DFT results

DFT-r2SCAN run on Cs2MnCoF6 (space group P4/mmm) finished: largest atomic spin magnetic moment = 4.630 Bohr magnetons
DFT-PBE run on Sr2IrO4 (space group I4/mmm), at 6 GPa finished: cell volume per atom = 13.7 Å³ per atom; vs expt.: Sr2IrO4 (I41/acd) at ambient pressure: volume 13.89 Å³/atom (diffraction)
PBE+D3 run on cubic CsPbBr3 (space group Pm-3m) (remark: without LO-TO splitting) finished: highest-frequency Γ mode without LO–TO splitting = 97 cm-1
DFT-PBEsol run on Ti4CN3 (space group Pmmm) finished: cell parameter a = 2.989 Å, lattice parameter b = 4.218 Å, unit cell dimension c = 5.987 Å, ρ_calc = 5.401 g/cm³, average nearest-neighbor distance ⟨d_NN⟩ = 2.106 Å
DFT-r2SCAN run on TaMoCSi (space group R3m) finished: cell volume per atom = 13.6 Å³ per atom
DFT-PBE run on Ruddlesden–Popper Ba3Sn2O7 finished: effective mass of electrons = 0.35 m_e
DFT (LDA) run on Hf4ZrTa5Si6 (space group P3) finished: density of states N(E) averaged over approximately E_F ± 0.4 eV = 0.678 states/eV per atom
rSCAN run on Y2ZrN2S2 (space group P-6m2) (remark: doubtful: it includes the strain energy of another functional's geometry) finished: E_f = -1.75 eV atom⁻¹
DFT-HSE06 run on GaSc5N6 (space group Amm2), -1.5% biaxial strain in the (001) plane finished: calculated minimum direct band gap = 2.662 eV
DFT-PBE run on ZrTi3O8 (space group C2/m) finished: calculated energy gap = 1.96 eV
DFT (LDA) run on HfZr2Se6 (space group Immm) (remark: doubtful) finished: density of states N(E) averaged over approximately E_F ± 0.2 eV = 0.392 states/eV per atom
GW (G0W0@PBE) run on CaPbZr2O6 (space group Amm2) finished: calculated energy gap = 4.27 eV